DFT results

With rev-vdW-DF2, we obtain for monoclinic SnWS₄ [P2/m, monoclinic] (remark: doubtful) a D(E) averaged from about 0.2 eV below to about 0.2 eV above EF of 0.258 states/eV per atom.
With GGA-PBEsol, we obtain for rhombohedral TaTiCN [R3m, rhombohedral] a D(E) averaged from about 0.2 eV below to about 0.2 eV above EF of 0.326 states/eV per atom and an average electron speed at the Fermi level of 6.848 10⁵ m/s.
Calculations on orthorhombic SnMoO₅ [Amm2, orthorhombic] with r2SCAN meta-GGA (remark: doubtful) yield a D(E) averaged from about 0.2 eV below to about 0.2 eV above EF of 0.101 states/eV per atom.
Calculations on rhombohedral Pt₄Au₃ [R3m, rhombohedral] with DFT-LDA yield a D(E) averaged from about 0.2 eV below to about 0.2 eV above EF of 0.939 states/eV per atom.
Calculations on B27 iron monoboride with GGA-PBE yield a D(E) averaged from about 0.2 eV below to about 0.2 eV above EF of 0.799 states/eV per atom, a spin polarization near EF of -71.49 % and a largest atomic spin magnetic moment of 1.238 Bohr magnetons. Experiment gives it an ordered moment of 1.1 μB (for Fe, 4 K, magnetisation).
With RPBE, we obtain for rhombohedral NiAgCu₄Al₂ [R3m, rhombohedral] (+1.6% axial strain in the [112̄0] direction) a D(E) averaged from about 0.2 eV below to about 0.2 eV above EF of 0.309 states/eV per atom.
With GGA-PBE, we obtain for tetragonal Sr₂TiNbO₆ [P4/mmm, tetragonal] a D(E) averaged from about 0.2 eV below to about 0.2 eV above EF of 0.191 states/eV per atom.
Calculations on hexagonal TiMoN₂ [P6₃/mmc, hexagonal] with DFT-LDA yield a D(E) averaged from about 0.2 eV below to about 0.2 eV above EF of 0.393 states/eV per atom.